DFT results

Within r2SCAN, Tl3PO4 (P63) is found to have a unit cell dimension a of 8.527 Å and a cell length c of 5.088 Å. As measured, Tl3PO4 (P63) has a = 8.369, c = 5.111 Å. Within r2SCAN, Li4TeO5 (P-1) is found to have a unit cell dimension a of 5.100 Å, a length of lattice vector b of 5.161 Å and a cell length c of 7.749 Å. Experimentally, Li4TeO5 (P-1) has a = 5.175, b = 7.749, c = 5.098 Å (diffraction, on the paper's own axes).